MgAs2Se4 in No. 12 | r²SCAN | compression modulus: 18 GPa
Bi2Sn2O7 in No. 122 | SCAN | crystal density: 8.34 g/cm^3
Mg2Rh2B in No. 65 | r²SCAN | volume per atom: 14.2 Å³/atom
Mg2CrTi2O8 in No. 14 | r2SCAN+U (remark: the magnetic order is undecided) | highest magnetic moment on any atom: 1.92 Bohr magnetons | net magnetization: 0.18 T | FM stabilisation energy against the most favourable competing order: 0.0 meV per magnetic atom
MgH2Te2 in P-3m1 | r2SCAN+rVV10 with independent particles and HSE06's gap | V_d: 12.3 | polarization anisotropy of the absorption onset: 0.45 eV | high-frequency dielectric constant ε_∞ in the independent-particle approximation: 5.21 | theoretical maximum solar cell efficiency for a film 500 nm thick: 3.3 % | linear absorption coefficient at a wavelength of 589 nm: 0.00 per μm
Ba3V2S8 in No. 220, temperature: 300 | Boltzmann equation in PET-MAD, on a structure that the potential relaxed and DFT didn't | wave-like tunneling fraction of κ_L at 300 K from the Boltzmann transport equation with a machine learning potential: 59.23 % | fractional four-phonon scattering rate Γ_4/Γ_tot of heat-carrying phonons at 300 K from the Boltzmann transport equation (BTE) using an ML interatomic potential: 9.7 % | cutoff MFP giving half of the total lattice thermal conductivity at 300 K by the BTE with a machine-learned force field: 3.1 nm | κ_L along a at 300 K (MLIP, BTE): 0.35 W/mK | MLIP-BTE κ_l ∥ b at 300 K: 0.35 W/mK | c-axis κ_lat at 300 K from Boltzmann transport with a machine-learned force field: 0.35 W/mK
Ge3Sb4Te3 in No. 160 | r2SCAN+rVV10 | crystal density: 6.22 g/cm^3 | energy above the convex hull of competing phases: 43 meV atom⁻¹ | atomization energy per atom: 3.11 eV/atom
MgAg7 in Fm-3m | r²SCAN | compression modulus: 95 GPa
GeSi2H4 in No. 14 | r²SCAN | net spin moment: 0.00 μ_B/atom
calcite-type AlBO3 | r²SCAN | volume per atom: 7.9 Å³/atom [observed: volume = 7.91 Å³/atom (diffraction)]
BaAl2Si2 in No. 139 | GGA-PBEsol | volume per atom: 21.3 Å³/atom [observed: BaAl2Si2 (Pnma): volume = 23.12 Å³/atom (10 K, diffraction)]
SrRhSi3 in No. 107 | r²SCAN | crystal density: 5.04 g/cm^3 | energy above the convex hull of competing phases: -1 meV atom⁻¹ | atomization energy per atom: 4.87 eV/atom | D(E_F): 0.34 per eV per atom
NaLaO2 in I41/amd, temperature: 300, mass of: Na, mass: 133.0 | Boltzmann equation in r2SCAN+rVV10, with Na's mass set to 133 | coherence fraction κ_C/(κ_P + κ_C) at 300 K from r2SCAN BTE calculations with one element's mass modified: 8.00 % | four-phonon contribution to the total scattering rate of heat-carrying phonons at 300 K with one element's mass modified (BTE, r2SCAN): 22.0 % | κ-weighted median phonon MFP at 300 K with mass substitution on one element (Boltzmann transport, r2SCAN meta-GGA): 20.8 nm | a-axis lattice thermal conductivity κ_lat at 300 K with mass substitution on one element (r2SCAN, phonon BTE): 3.58 W/mK | b-axis lattice thermal conductivity at 300 K (BTE, r2SCAN) with the atomic mass of one element changed: 3.58 W/mK | c-axis lattice thermal conductivity at 300 K from the Boltzmann transport equation in r2SCAN with the atomic mass of one element altered: 3.56 W/mK
YScTe2Se2 in No. 14, temperature: 300 | Boltzmann equation in PET-MAD, on a structure that the potential relaxed and DFT didn't | wave-like tunneling fraction of κ_L at 300 K from the Boltzmann transport equation with a machine learning potential: 31.83 % | fractional four-phonon scattering rate Γ_4/Γ_tot of heat-carrying phonons at 300 K from the Boltzmann transport equation (BTE) using an ML interatomic potential: 12.3 % | cutoff MFP giving half of the total lattice thermal conductivity at 300 K by the BTE with a machine-learned force field: 2.1 nm | κ_L along a at 300 K (MLIP, BTE): 0.70 W/mK | MLIP-BTE κ_l ∥ b at 300 K: 0.42 W/mK | c-axis κ_lat at 300 K from Boltzmann transport with a machine-learned force field: 0.76 W/mK
Co4Be3Si in No. 229 | r²SCAN | volume per atom: 8.9 Å³/atom
HfTa3O6 in R-3 | HSE06 | calculated band gap: 2.07 eV
HfCoAl2 in No. 63, (170) surface plane, spin-restricted | r²SCAN | workfunction: 3.79 eV
IrBe2 in No. 139, start: r²SCAN | G0W0 from r2SCAN | G0W0 electron lifetime at 2 eV: 8.1 fs | single-shot GW inelastic MFP of excited electrons at 2 eV: 4.1 nm | G0W0 hole lifetime at 2 eV: 10.5 fs | inelastic scattering length of holes at 2 eV in the G0W0 approximation: 4.7 nm | single-shot GW inelastic MFP of excited electrons at 5 eV: 2.2 nm
NiCoO2 in P21/m, double counting: following, bands: r2scan, kelvin: 600 | r2SCAN+DMFT at 600 K, paramagnetic, with an assumed rate for phonons (remark: with mostly assumed scattering) | dc resistivity ρ at T = 600 K (DMFT): 162 μΩ·cm
PbBiMnO4 in P21/c, temperature: 300 | Boltzmann equation in r2SCAN+U | average phonon linewidth-to-frequency ratio at 300 K from the Boltzmann transport equation with r2SCAN+U: 4.66 % | wave-like tunneling fraction of the lattice thermal conductivity at 300 K from the Boltzmann transport equation with r2SCAN+U: 30.35 %
CuPt3O6 in No. 65 | Meep, on r2SCAN+U | extinction ratio of the wire grid at 248 nm: 25.7 dB | WGP transmission T (λ = 248 nm): 45 %
Sc8O7 in No. 225, spin-orbit: if heavy | isotropic Eliashberg theory in r2SCAN | isotropic Migdal–Eliashberg critical temperature: 31.3 K
Pd5TlAs in No. 123, (101) surface plane | r²SCAN | surface energy σ: 1.27 J/m²
CrBe7 in No. 225 | r²SCAN | crystal density: 2.78 g/cm^3 | atomization energy per atom: 3.68 eV/atom | D(E_F): 0.216 per eV per atom